Computed values

1. tetragonal MgCoGe (space group P4/nmm, tetragonal), (001) surface plane, Mg termination above Ge: r2SCAN meta-GGA surface energy 0.88 J/m2
2. β-Si₃N₄, Oᵢ-B_{Si} complex: HSE06 hybrid DFT (remark: the host may rearrange around B_Si–O_i(-3); B_Si–O_i can rearrange into a lower defect) magnetic moment (q = -3) 0 μ_B
3. monoclinic CsTh₂(PO₄)₃ (space group C2/c, monoclinic), (201̄) surface plane, O termination above O and O: r2SCAN meta-GGA surface energy 0.44 J/m2
4. Mo₃Ge₀.₂₅Ga₀.₇₅ (space group Pm3̄n, cubic), disordered solid solution: r2SCAN meta-GGA formation energy per atom -0.18 eV/atom
5. ε-Bi₂O₃, Hᵢ: r2SCAN with HSE06 band edges (-1/+1) defect level above the top of the valence band 2.73 eV, (-1/+1) defect level below the bottom of the conduction band 0.54 eV
6. Re6Se7I4 (space group R3c): r2SCAN+rVV10 mean atomic volume 28.7 A^3/atom
7. trigonal SrZn₂P₂ (space group P3̄m1, trigonal), (0001) surface plane, Zn termination above P: r2SCAN meta-GGA surface energy 0.58 J/m2
8. tetragonal ordered Mg₀.₅Hg₀.₂₅Cd₀.₂₅Se (space group I4̄2m, tetragonal), In_{Cd}, at the chemical potential limit most favorable to the defect: r2SCAN+rVV10 with HSE06 band edges defect formation energy ΔHD,q (q = +1, EF = EV) -1.25 eV, defect formation energy ΔHD,q (q = 0, EF = EV) 0.71 eV
9. orthorhombic SrTiO₃ (space group Imma, orthorhombic), (011) surface plane, SrO₂ termination above Ti, from the bulk band edges: r2SCAN meta-GGA ionization potential (IP) 4.98 eV [experimental value: SrTiO3 (cubic perovskite, Pm-3m): ionisation energy = 7.5 eV ((001) face, photoelectron spectroscopy)]
10. tetragonal Ag₂CdGeS₄ (space group I4̄2m, tetragonal), (103) surface plane, Ag termination above S, from the bulk band edges: r2SCAN meta-GGA electron affinity (EA) 4.79 eV
11. orthorhombic NaRhZrO₄ (space group Imma, orthorhombic), Na_{Rh}: DD-RSH-CAM (remark: further charges may be stable) (-2/-1) defect level above the top of the valence band 1.72 eV, (-2/-1) defect level below the bottom of the conduction band 3.01 eV
12. Si2(CN2)N2 (space group Aea2), interstitial Fe: r2SCAN with HSE06 band edges (+1/+2) defect level above the top of the valence band 1.89 eV, (+1/+2) defect level below the bottom of the conduction band 3.89 eV, (0/+1) defect level above the top of the valence band 3.09 eV, (0/+1) defect level below the bottom of the conduction band 2.68 eV, (-1/0) defect level above the top of the valence band 3.54 eV, (-1/0) defect level below the bottom of the conduction band 2.23 eV